First-principles data

HgHf2Ti in P4/mmm / WC / lowest optical phonon at the zone centre (negative if imaginary): 82.69 cm⁻¹
CrCu₅ in Cmmm, no. 65, lattice parameters set to CrRh₅ values / DFT-PBEsol (remark: without LO-TO splitting) / highest zone-center phonon frequency: 214 cm-1
AuMgCu2 in P4/mmm / DFT-PBEsol / volume: 14.2 Å³/atom
K₂SrCd₂S₄ in C2/m, no. 12 / DFT-PBEsol (remark: doubtful) / hole mass (harmonic mean over directions): 0.969 m_e
In₄NAs₃ in Pmm2, no. 25 / HSE03 / volume: 24.7 Å³/atom
CaPbSe₂ in R3̄m, no. 166 / WC (remark: doubtful: it includes the strain energy of another functional's geometry) / formation energy: -1.27 eV/atom
Cs₂SrSnCl₆ in Fm3̄m, no. 225 / DFT-r2SCAN / hole mass (harmonic mean over directions): 0.812 m_e
BaFBr in Pnma / DFT-PBEsol / lowest optical phonon at the zone centre (negative if imaginary): 20.46 cm⁻¹ / mean electronic relative permittivity: 2.796 / long-wavelength refractive index (mean over directions): 1.672; vs observed: BaFBr (P4/nmm): refractive index = 1.738 (powder, at 589 nm, in the basal plane, grain immersion in white light)